Computed values

At the SCAN level, a nanosheet of HgSiCSe (biaxially strained in plane by +3%) shows a calculated band gap of 0.0 eV.
According to GGA-PBEsol, α-quartz germanium(IV) oxide (P3221) (+1.5% uniaxial deformation along [1-100], cell otherwise fixed) (remark: doubtful) has a hole mass (harmonic mean over directions) of 5.309 m_e.
According to PET-MAD-S 1.6 (machine-learned potential), Ga2Al5P2As5 (R3m) has a volume of 22 Å³ per atom.
According to GGA-PBEsol, LuScAl4O8 (C2/m) has a volume of 11 Å³ per atom.
According to PET-MAD-S 1.6 (machine-learned potential), ordered ZnS0.625Se0.375 (P3m1) has a bulk modulus of 69 GPa.
According to PET-OMat-S (machine-learned potential), Ag11CuSn4 (Amm2) has a formation energy of 0.0 eV per atom.
According to GGA-PBE, W3NbS8 (P-6m2) (remark: doubtful: it includes the strain energy of another functional's geometry) has a formation energy of -0.9 eV per atom.
At the r2SCAN+rVV10 level, LuScO3 (lutetium scandium oxide) (C2/m) shows a calculated smallest direct gap of 4.586 eV.
According to GGA-PBEsol, α-germanium(II) telluride (+1% biaxial strain parallel to (0001)) (remark: without LO-TO splitting) has a highest zone-center phonon of 112 cm⁻¹. When unstrained GeTe (rhombohedral ferroelectric, R3m) is measured, the highest zone-centre phonon is 127 cm⁻¹ (Raman scattering).
According to PW91, FeO (Fm-3m) (+0.5% biaxial strain in the (001) plane) has a calculated band gap of 0.0 eV.
At the GGA-PBE level, LiC (Immm) shows a longest distance from Li to its first shell of neighbours of 2.567 Å.
According to GGA-PBEsol, ScRh6C2S2 (Pm) has a lattice constant a of 6.716 Å, a lattice constant b of 3.245 Å, a lattice constant c of 7.084 Å, a density of 8.687 g/cm³, a mean distance to the nearest neighbour of 2.095 Å and a β of the conventional cell of 111.7 °.
According to r²SCAN, AgCo3 (Pm-3m) (on the lattice of RhCo3) has a density of states within about 0.2 eV of the Fermi level of 0.712 states/eV per atom, a mean Fermi velocity of 3.810 10⁵ m/s, a spin polarisation near the Fermi level of -68.07 % and a largest spin moment on one atom of 1.951 μB.
At the GGA-PBE level, In2AsP (P-4m2) shows a lowest optical phonon at the zone centre (negative if imaginary) of 57.46 cm⁻¹.
According to GGA-PBE, K2SnWO6 (P4/mmm) (remark: doubtful: it includes the strain energy of another functional's geometry) has a formation energy of -1.8 eV per atom.
According to MACE-MPA-0 (machine-learned potential), FeCoPdNi (Pmmm) has a lowest optical phonon at the zone centre (negative if imaginary) of 135.2 cm⁻¹.